{"compound": "TiCoScSi2", "space_group": "C2/m", "method": "r2SCAN", "lattice parameter a [Å]": 9.526, "cell length b [Å]": 3.889, "c [Å]": 9.189, "density [g/cm^3]": 4.662, "average nearest-neighbor distance [Å]": 2.411, "lattice angle β of the conventional cell [degrees]": 119.5}
{"compound": "Mn2PtNiN", "space_group": "P4/mmm", "system": "at 10 GPa", "method": "r2SCAN", "lattice parameter a [Å]": 3.917, "c [Å]": 3.725, "density [g/cm^3]": 10.97, "average nearest-neighbor distance [Å]": 2.069, "⟨d⟩ from the Mn site to its 2 NNs [Å]": 1.958}
{"compound": "Ta2IrAl5", "space_group": "C2/m", "system": "+3.6% uniaxial strain along [010]", "method": "r2SCAN", "lattice parameter a [Å]": 9.683, "cell length b [Å]": 5.813, "c [Å]": 5.507, "density [g/cm^3]": 8.930, "average nearest-neighbor distance [Å]": 2.754, "min. Al–1NN distance [Å]": 2.754}
{"compound": "FeNb3Zr2", "space_group": "P6_3/mmc", "method": "PBE", "lattice parameter a [Å]": 5.631, "c [Å]": 8.239}
{"compound": "Rh8Au", "space_group": "I4/mmm", "method": "r2SCAN", "lattice parameter a [Å]": 8.160, "c [Å]": 3.834, "density [g/cm^3]": 13.27, "average nearest-neighbor distance [Å]": 2.648, "min. Au–1NN distance [Å]": 2.758, "maximum first-shell Au–neighbour separation r_max [Å]": 2.762}
{"compound": "CsYbF3", "space_group": "Pm-3m", "method": "r2SCAN", "lattice parameter a [Å]": 4.426, "density [g/cm^3]": 6.950, "average nearest-neighbor distance [Å]": 2.396, "experimental value": "a = 4.613 Å (powder)"}
{"compound": "MnAu3Cu", "space_group": "C2/c", "method": "PBEsol", "lattice parameter a [Å]": 4.680, "cell length b [Å]": 14.41, "c [Å]": 4.681, "density [g/cm^3]": 15.38, "average nearest-neighbor distance [Å]": 2.718, "lattice angle β of the conventional cell [degrees]": 103.9}
{"compound": "Hg2Sn4S3Te3", "space_group": "Pm", "system": "at p = 1 GPa", "method": "HSE06", "lattice parameter a [Å]": 7.512, "cell length b [Å]": 4.344, "c [Å]": 10.97, "density [g/cm^3]": 6.451, "average nearest-neighbor distance [Å]": 2.699, "min. Hg–1NN distance [Å]": 2.505}
{"compound": "MgHg4S5", "space_group": "P3m1", "method": "r2SCAN", "lattice parameter a [Å]": 4.166, "c [Å]": 33.88, "density [g/cm^3]": 6.438, "average nearest-neighbor distance [Å]": 2.535}
{"compound": "Bi2OS2", "space_group": "P4/nmm", "method": "HSE06+D3", "lattice parameter a [Å]": 3.930, "c [Å]": 13.97, "density [g/cm^3]": 7.669, "average nearest-neighbor distance [Å]": 2.488, "min. S–1NN distance [Å]": 2.490, "maximum first-shell S–neighbour separation r_max [Å]": 2.804, "experimental value": "a = 3.961, c = 13.802 Å (tetragonal layered, CeOBiS2 type, 300 K, synchrotron powder XRD)"}
{"compound": "Sn3Si2", "space_group": "R3m", "system": "uniaxially strained by +0.8% along [11-20]", "method": "r2SCAN", "lattice parameter a [Å]": 4.329, "c [Å]": 52.96, "density [g/cm^3]": 4.752, "average nearest-neighbor distance [Å]": 2.575, "min. Sn–1NN distance [Å]": 2.591, "maximum first-shell Sn–neighbour separation r_max [Å]": 2.846}
{"compound": "Mg2InVO6", "space_group": "R3", "method": "PBEsol", "lattice parameter a [Å]": 5.199, "c [Å]": 13.63, "density [g/cm^3]": 4.846, "average nearest-neighbor distance [Å]": 1.919}
{"compound": "ZnAl4As4S", "space_group": "R3m", "system": "-3.6% biaxial strain in the (0001) plane", "method": "HSE06", "lattice parameter a [Å]": 3.850, "c [Å]": 49.62, "density [g/cm^3]": 3.950, "average nearest-neighbor distance [Å]": 2.372, "min. Zn–1NN distance [Å]": 2.400, "maximum first-shell Zn–neighbour separation r_max [Å]": 2.407}
{"compound": "antifluorite K2O", "method": "r2SCAN", "lattice parameter a [Å]": 6.364, "density [g/cm^3]": 2.428, "average nearest-neighbor distance [Å]": 2.756, "experimental value": "a = 6.436 Å (anti-fluorite, 298 K), density = 2.32 g/cm³ (CaF2 type)"}
{"compound": "MoSe2", "space_group": "C2/m", "system": "at p = 1 GPa", "method": "r²SCAN+rVV10", "lattice parameter a [Å]": 13.64, "cell length b [Å]": 3.291, "c [Å]": 5.925, "density [g/cm^3]": 6.856, "average nearest-neighbor distance [Å]": 2.532, "min. Se–1NN distance [Å]": 2.498, "experimental value": "MoSe2 (2H, P63/mmc) at ambient pressure: density = 6.9 g/cm³"}
{"compound": "Ti7C2N5", "space_group": "C2/m", "system": "at 8 GPa", "method": "r2SCAN", "lattice parameter a [Å]": 9.912, "cell length b [Å]": 2.990, "c [Å]": 8.973, "density [g/cm^3]": 5.387, "average nearest-neighbor distance [Å]": 2.098, "min. N–1NN distance [Å]": 2.094}